Computed values

We ran HSE06 hybrid DFT on BeLiP [P63mc, #186] and found that its average volume per atom is 12 A^3/atom. Experiment gives BeLiP (P4/nmm) a volume of 13.15 Å³/atom (diffraction).
We ran r2SCAN meta-GGA on the (122) face of AlNbZrHf [Amm2, #38] and found that its specific surface energy is 1.9 J m-2.
We ran strained cells' levels (r²SCAN, without spin-orbit coupling) on SnMgAg2Se4 [Pc, #7] (temperature: 300, bands: hse06, carriers: holes, doping: 19) and found that its hole deformation potential Ξ_h is 1.8 eV.
When the (0001) face of Sc6O5N [P-3m1, #164] is calculated with r2SCAN meta-GGA, the specific surface energy is 1.1 J m-2.
When SbSiTe3 [R-3, #148] is calculated with HSE06 hybrid DFT, the theoretical smallest valence-to-conduction band separation at the same k-point is 1.32 eV, the ρ is 5.07 g/cm^3 and the energy relative to the most stable decomposition products is -11 meV/atom. Measurements on it find a band gap of 0.6 eV (powder, optical absorption edge).
We ran r2SCAN meta-GGA on the (001) surface of Sc6Ag5 [Immm] and found that its specific surface energy is 1.2 J m-2.
We ran HSE06 hybrid DFT on Na2Al4O7 [P-1] and found that its theoretical band gap is 5.7 eV.
When TaAu2CuTe4 [P-42m, #111] is calculated with r2SCAN meta-GGA, the r2SCAN electronic dielectric constant is 9.47.
We ran r2SCAN meta-GGA on WTaCuSe4 [Pmn21, #31] and found that its bulk elastic modulus is 83 GPa.
We ran r²SCAN+rVV10 on AuIrMg2Sb2 [P-4m2, #115] and found that its average volume per atom is 21 A^3/atom.
We ran HSEsol on Al4BeTe7 [P21, #4] and found that its theoretical band gap is 2.0 eV.
We ran r²SCANh, of the electrons alone, at long wavelengths on Hf2Ga3Lu4CsO15 [P3, #143] and found that its refractive index (RI) is 1.798 and its birefringence Δn is 0.186.
When CdRhSr2 [P21/m, #11] is calculated with r2SCAN meta-GGA, the hyperbolic bandwidth is 0.00 eV, the CIELAB chroma is 1, the CIE L* is 78, the color coordinate a* is 0.00, the b* is -1 and the smallest eigenvalue of the plasma frequency tensor is 2.45 eV.
When the (211) face of Sn4Cu6Si6P12S [I-43m, #217] is calculated with r2SCAN meta-GGA (remark: may be polar), the specific surface energy is 0.9 J m-2.
When NiCuAl4 [P4/mmm] (spin-orbit: if heavy) is calculated with phonons alone in r²SCAN, at 300 K, the r2SCAN electron-phonon resistivity at room temperature, SOC-corrected where applicable is 5.05 micro-ohm cm and the conduction-electron mean free path at room temperature calculated with r2SCAN plus any correction for spin-orbit interaction is 17.4 nm.
When the (11-20) surface of HfTi3Nb2Mo2 [R3m] is calculated with r2SCAN meta-GGA, the specific surface energy is 2.2 J m-2.
When Ba3TeO6 [Cc] is calculated with r2SCAN meta-GGA, the theoretical band gap is 4.1 eV.
When Ir3Ge2Te [P212121] (no spin) is calculated with r²SCAN+rVV10, the ρ is 14.04 g/cm^3, the cohesive energy (E_coh) is 5.72 eV atom⁻¹ and the total density of states (TDOS) at E_F is 0.186 per eV per atom.
We ran r2SCAN meta-GGA on CoPTe [P213, #198] and found that its ρ is 7.27 g/cm^3, its energy relative to the most stable decomposition products is 106 meV/atom and its cohesive energy (E_coh) is 3.70 eV atom⁻¹.
When the (211) face of HgCsBr3 [Pm-3m, #221] is calculated with r²SCAN+rVV10, the specific surface energy is 0.2 J m-2.
When TiMg6O8 [Fm-3m, #225] is calculated with HSE06 hybrid DFT, the theoretical band gap is 5.5 eV.
We ran r2SCAN meta-GGA on the (211) surface of Ga2Te [P42/ncm] and found that its specific surface energy is 0.6 J m-2.
When Rb3CuO2F2 [Immm] is calculated with r²SCAN+rVV10, the theoretical band gap is 1.4 eV.
When WBSe3 [P-3m1] is calculated with r2SCAN meta-GGA, the r2SCAN electronic dielectric constant is 9.99.